DFT results

At the DFT (PBEsol) level, cubic SrTiO3 (Pm-3m) (+1.5% biaxial strain in the (001) plane) shows an atomic volume of 12.1 Å³ per atom. In the lab, unstrained SrTiO3 (Pm-3m) shows a volume of 11.91 Å³/atom (diffraction).

According to MACE-MPA-0 (machine-learned potential), MnFe2Pd4Ni5 (Pmm2, no. 25) (+2.4% equibiaxial strain in (100)) has an atomic volume of 13.3 Å³ per atom.

According to DFT (PBE), NiBi2 (C2/m, no. 12) (-1.6% equibiaxial strain in (001)) has an atomic volume of 24.0 Å³ per atom.

According to DFT-LDA, Cu2ZnGeTe4 (I-42m, no. 121) has an atomic volume of 25.6 Å³ per atom.

At the DFT (PBE) level, In2Ga3BSb6 (Pmm2, no. 25) shows an atomic volume of 30.2 Å³ per atom.

According to r2SCAN meta-GGA, HfVC (P3m1) has an atomic volume of 13.5 Å³ per atom.

According to DFT (PBE), ScBN2 (C2/m, no. 12) (-1.2% equibiaxial strain in (001)) has an atomic volume of 9.3 Å³ per atom.

According to PBE+D3(BJ), GaB5N4P2 (Amm2, no. 38) has an atomic volume of 12.0 Å³ per atom.

According to rev-vdW-DF2, In3B3N4P2 (P3m1, no. 156) has an atomic volume of 13.5 Å³ per atom.

According to DFT (PBE), Mg2PI (P3m1, no. 156) has an atomic volume of 25.6 Å³ per atom.

At the PET-MAD-S 1.6 (machine-learned potential) level, Co3NiSi4 (R3, no. 146) (under 4 GPa pressure) shows an atomic volume of 10.4 Å³ per atom.

According to DFT (PBEsol), Mg3ZnO4 (Pm-3m, no. 221) (under 5 GPa pressure) has an atomic volume of 9.2 Å³ per atom.

At the SevenNet-0 (machine-learned potential) level, CSi3 (P3m1, no. 156) (+0.5% equibiaxial strain in (0001)) shows an atomic volume of 14.4 Å³ per atom.

At the MACE-MPA-0 (machine-learned potential) level, TaSbO5 (I4mm) shows an atomic volume of 19.0 Å³ per atom.

At the GFN1-xTB (tight binding) level, wurtzite GaAs (P63mc) shows an atomic volume of 24.1 Å³ per atom. In the lab, GaAs (F-43m) shows a volume of 22.59 Å³/atom (diffraction).

According to MACE-MPA-0 (machine-learned potential), Ti3Sn (Cmcm, no. 63) (-1% equibiaxial strain in (010)) has an atomic volume of 17.8 Å³ per atom.

According to PET-MAD-S 1.6 (machine-learned potential), AlB2-type HfB2 has an atomic volume of 9.8 Å³ per atom. As measured, HfB2 (P6/mmm) has a volume of 9.90 Å³/atom (diffraction).

According to GFN1-xTB (tight binding), HfTi4N5 (R-3m, no. 166) (-1% equibiaxial strain in (0001)) has an atomic volume of 9.3 Å³ per atom.

According to r2SCAN meta-GGA, TaWCo6 (P4/mmm, no. 123) has an atomic volume of 11.5 Å³ per atom.

According to r2SCAN meta-GGA, Ta2Nb2AsP3 (C2) (+2% uniaxial strain along [100]) has an atomic volume of 16.4 Å³ per atom.

According to SevenNet-l3i5 (machine-learned potential), CdMnSeTe (Cm, no. 8) has an atomic volume of 30.6 Å³ per atom.

At the PET-OMat-S (machine-learned potential) level, CdCl2 (Pbcn) shows an atomic volume of 25.6 Å³ per atom. When CdCl2 (R-3m) is measured, the volume is 24.94 Å³/atom (diffraction).

At the PET-OMat-S (machine-learned potential) level, Li2PdIn (F-43m, no. 216) (+1% uniaxial strain parallel to [111]) shows an atomic volume of 16.5 Å³ per atom.

According to PBE+U, Li3Cr3CoO8 (C2/m, no. 12) has an atomic volume of 9.6 Å³ per atom.

According to DFT (PBE), Fe4Zn13Si4 (F-43m) has an atomic volume of 14.6 Å³ per atom.

According to MACE-MPA-0 (machine-learned potential), Pb4S3Se (R-3m, no. 166) (under 1.5 GPa pressure) has an atomic volume of 27.2 Å³ per atom.

At the DFT (PBEsol) level, Cu3PSb (Pmm2, no. 25) shows an atomic volume of 16.5 Å³ per atom.

According to PBE+D4, alpha-LiAlO2 (R-3m) has an atomic volume of 8.0 Å³ per atom. Experiment gives LiAlO2 (P41212) a volume of 10.43 Å³/atom (345 K, diffraction).

At the r2SCAN+D3(BJ) level, BPS4 (I222, no. 23) (+2.4% equibiaxial strain in (001)) shows an atomic volume of 22.0 Å³ per atom. In experiments on unstrained BPS4 (I222), the volume is 22.15 Å³/atom (diffraction).

At the PET-OMAD-S (machine-learned potential) level, Sc2SeTe2 (P-6m2, no. 187) (-2% equibiaxial strain in (0001)) shows an atomic volume of 28.4 Å³ per atom.

At the DFT (PBEsol) level, Pb2CaMoO6 (Fm-3m, no. 225) shows an atomic volume of 14.0 Å³ per atom.

According to DFT (PBE), Ge3Si3N8 (P-6, no. 174) (-1.5% equibiaxial strain in (0001)) has an atomic volume of 11.3 Å³ per atom.